Computed values

Crystal & Space group & System & measured & Method & Remark & Result \\
\hline
Al2 O6 Sr1 Ti1 & R-3 & - & - & HSE06 & doubtful: it includes the strain energy of another functional's geometry & energy of formation -3.15 eV per atom \\
TiSe2 & Pbca & - & - & PBEsol+DMFT & - & largest lasting moment of a d shell in the paramagnet 0.062 μB; largest instantaneous moment of a d shell 1.491 μB \\
B3 In1 N4 & P-43m & - & - & r2SCAN & - & mean electron mass 0.82 electron masses \\
LaSeO3Cl & P21/m & - & - & PBEsol & - & lowest optical phonon at the zone centre (negative if imaginary) 36.10 cm⁻¹; mean electronic relative permittivity 3.107; long-wavelength refractive index (mean over directions) 1.763 \\
ordered Ge0.5Si0.5O2 & P222_1 & on the lattice of SnSiO4 & - & HSE12 & - & calculated smallest direct gap 6.283 eV \\
Al1 In2 P2 Sb1 & P3m1 & on the lattice of In2GaP2Sb & - & vdW-DF-cx & - & calculated band gap 0.00 eV \\
Ge & - & at 3 GPa & Ge (Fd-3m) at ambient pressure: volume = 22.63 Å³/atom (diffraction) & r2SCAN & - & volume 22.0 Å³ per atom \\
Zn3CoN & P4/mmm & -2% uniaxial strain along [001] & - & LAK & - & net moment 0.19 μB per atom \\
In2 Te1 & R-3m & at 6 GPa & - & HISS+SOC & - & volume 26.7 Å³ per atom \\
Co5 Mo1 & P-62m & - & - & PBEsol & - & lowest optical phonon at the zone centre (negative if imaginary) 177.2 cm⁻¹ \\
Al4 Ba1 & I4/mmm & - & - & PBEsol & - & bulk modulus 56 GPa \\
Mg3 Te7 Zn4 & R3m & - & - & PBEsol & without LO-TO splitting & top optical phonon 292 cm⁻¹ \\